Computed values

ZrNi₄Sn in F4̄3m
functional: r²SCAN
cell volume per atom: 13.5 Å3/atom

SrBe3O4 in P-62c
functional: r²SCAN
cell volume per atom: 10.2 Å3/atom
measured: volume 10.21 Å³/atom (diffraction)

Ca₅Pt₂ in C2/c
functional: r²SCAN
cell volume per atom: 29.0 Å3/atom

Cs5C16 in R-3m
functional: r²SCAN+rVV10
cell volume per atom: 26.5 Å3/atom

Na₄TiTeSe₃ in Pnma
functional: r²SCAN+rVV10
cell volume per atom: 28.8 Å3/atom

TcSi in Pm3̄m
functional: r²SCAN
cell volume per atom: 12.8 Å3/atom

Bi₂Ge₃Se₆ in R3m
functional: r²SCAN+D4
cell volume per atom: 25.9 Å3/atom

wurtzite CdTe in P63mc
functional: HSE06+D3
cell volume per atom: 33.5 Å3/atom
measured: CdTe (F-43m): volume 34.01 Å³/atom (diffraction)

Li₂Mg₃Ge₂Se₈ in P2₁
functional: r²SCAN
cell volume per atom: 25.6 Å3/atom

NaMg₂Ta₃Re₂ in P4/mmm
functional: r²SCAN
cell volume per atom: 19.6 Å3/atom

W₂Re₃O₂N₈H₅ in Cm
functional: r²SCAN+rVV10
cell volume per atom: 9.1 Å3/atom

Sn₂(AsO₄)(PO₄)(OH)₂·2H₂O in P1
functional: r²SCAN
cell volume per atom: 11.3 Å3/atom